Calculated properties

* PtCu [#5]: DFT-r2SCAN (remark: doubtful: the k-mesh, or the interpolation on it, may be too coarse) DOS near EF (about ±0.2 eV) 0.615 states/eV per atom
* C4H5F3O3 [P-1], at 6 GPa: HSE06+D3 a-axis length 5.648 Å, length of lattice vector b 5.558 Å, unit-cell parameter c 8.715 Å, volumetric mass density 2.238 g/cm^3, mean nearest-neighbour (NN) spacing 1.168 Å, min. C–1NN distance 1.079 Å; vs expt.: C4H5F3O3 (P-1): a = 5.863, b = 5.987, c = 9.609 Å (single crystal, 100 K, single-crystal X-ray diffraction, on the paper's own axes)
* IrMn7 [#225], -0.5% uniaxial strain along [001]: DFT-r2SCAN (remark: doubtful) strain energy per atom 0.043 meV atom⁻¹, uniaxial normal stress (compression negative) -0.076 GPa
* IrCo5Ni [#65], +3% biaxial strain in the (100) plane: MACE-MPA-0 (machine-learned potential) V/N 11.8 Å^3/atom